First-principles data

According to DFT (r2SCAN), Pb substituting for Al (site 1 of 2) in In4Al2P5As (space group Pmm2) (1 in 4) has a cell parameter a of 4.158 Å, a lattice parameter b of 4.137 Å, a cell parameter along the c axis of 17.52 Å, an average distance from the impurity site to the 4 nearest atoms of 2.725 Å and a lattice volume change on a per-atom basis of 3.566 %.

According to PET-MAD-S 1.6 (machine-learned potential), CsGaSe2 (space group C2/c) (remark: without LO-TO splitting) has a highest Γ-point phonon frequency of 286 cm⁻¹.

According to DFT (r2SCAN), Ta incorporated on the Ca sublattice (Ta_Ca) in CaWO4 (calcium tungstate) (space group C2/c) (1 of 4 replaced) (remark: doubtful: the moment doesn't fit the electron count, so bands are partly filled on this k-mesh) has a calculated maximum bandgap in the neighbourhood of the Fermi energy of 2.746 eV and a calculated highest occupied to lowest unoccupied eigenvalue gap of 0.000 eV.

At the DFT (PBEsol) level, DyPd2In (space group Fm-3m) shows a cell parameter a of 6.694 Å, a mass density of 10.85 g/cm³, an average nearest-neighbour interatomic distance of 2.899 Å and an average distance d_avg from In to the 8 nearest atoms of 2.899 Å. In experiments on DyPd2In (Fm-3m), a = 6.72 Å (diffraction).